Simulation summary

According to r2SCAN, Cd2GeSe4 [I-42m, no. 121] has a computed minimum vertical band gap of 1.896 eV.
At the HSEsol level, a sheet of Sb3AsS6 [P21/m] (2 layers) shows a computed minimum vertical band gap of 1.086 eV.
According to HSE12s+SOC, the (001) surface of Y2SnTe4 [C2/m] (20.3 Å film) has a computed minimum vertical band gap of 1.121 eV.
According to HSE06, the (100) surface of MgAg2SiTe4 [I-42m] (12.6 Å film) has a computed minimum vertical band gap of 1.402 eV.
According to HISS+SOC, Th2N2S [P-3m1] has a computed minimum vertical band gap of 2.958 eV.
According to HSE06, ordered AlP0.75As0.25(11-20) surface [P3m1, no. 156] (5.8 Å thick film) has a computed minimum vertical band gap of 1.989 eV.
According to LDA, a (100) film of TlHBr2 (about 7 Å thick (on the ordered crystal's own axes), with I for the outermost Br) has a computed minimum vertical band gap of 2.422 eV.
According to r2SCAN, FrKI2(10-10) surface [R-3m, no. 166] (9.0 Å thick film) has a computed minimum vertical band gap of 3.087 eV.
At the r2SCAN level, the (110) surface of NH4At [P-43m] (6.2 Å film) shows a computed minimum vertical band gap of 3.054 eV.
According to MS-B86bl, Pb2CdSe2Te(010) surface [Immm, no. 71] (12.1 Å thick film) has a computed minimum vertical band gap of 0.343 eV.
At the HISS level, Bi2O2Se(001) surface [C2/c, no. 15] (8.6 Å thick film) shows a computed minimum vertical band gap of 3.122 eV.
According to GW (G₀W₀@PBEsol), In2SnSe(110) surface [I-42d, no. 122] (4.5 Å thick film) has a computed minimum vertical band gap of 2.361 eV.
According to LDA, ordered Sc0.8Ga0.2N(010) surface [Immm, no. 71] (8.9 Å thick film) has a computed minimum vertical band gap of 0.476 eV.
According to r2SCAN+D3(BJ), VTe2H [R3m, no. 160] has a computed minimum vertical band gap of 1.280 eV.
At the HSE06+D3 level, ordered Hf0.25Zr0.75S2 [R-3m, no. 166] shows a computed minimum vertical band gap of 1.744 eV.
At the HSE06 level, SrAuSbTe3(010) surface [P21/m, no. 11] (11.0 Å thick film) shows a computed minimum vertical band gap of 1.299 eV.
According to MS1, InGaTe3(010) surface [P21/c, no. 14] (8.1 Å thick film) has a computed minimum vertical band gap of 1.298 eV.
According to LDA, the (100) surface of GaAl4As5 [I-4m2] (8.0 Å film) has a computed minimum vertical band gap of 1.519 eV.
At the SCAN+rVV10 level, Sc4N2Se3 [C2/m, no. 12] shows a computed minimum vertical band gap of 1.722 eV.
According to WC, Ba2CaWO6(010) surface [C2/m, no. 12] (8.8 Å thick film) has a computed minimum vertical band gap of 2.445 eV. Experimentally, bulk Ba2CaWO6 (I4/m) has a band gap of 3.6 eV (powder, diffuse reflectance).
At the HISS level, ordered In0.5Ga0.5F3(11-20) surface [R-3, no. 148] (12.9 Å thick film) shows a computed minimum vertical band gap of 6.733 eV.
According to HSE06, AgVF6(100) surface [C2/m, no. 12] (11.8 Å thick film) has a computed minimum vertical band gap of 2.075 eV.
At the HSE06 level, TlI3(010) surface [Pnma, no. 62] (12.4 Å thick film) shows a computed minimum vertical band gap of 2.596 eV.
According to HSE12, a sheet of Pt3TeS2Se3 [Cm] (3 layers) has a computed minimum vertical band gap of 0.879 eV.